Experimentally, MoSe2 (3-layer polytype, R3m) has an optical gap of 1.4 eV (nanostructure, 2 layers, 4 K, photoluminescence).
Task: estimate the PBE0@PBE result for a sheet of 3R-MoSe2 (R3m) (3 layers).
Answer: calculated band gap 2.04 eV

Q: What does HSE06 give for a (110) film of InP (t ≈ 8 Å, outermost P atoms replaced with N) (remark: doubtful: the step to a band edge, which was taken from another method's bands, may not hold here)?
A: The calculated band gap is 0.52 eV.

Task: estimate the r2SCAN result for the (0001) surface of hexagonal Mo3NaSe3 (P6_3/m) (d_slab = 11.2 Å).
Answer: calculated band gap 0.00 eV

Task: estimate the PBE0@PBE result for a sheet of AsSbBr3I3.
Answer: calculated band gap 4.36 eV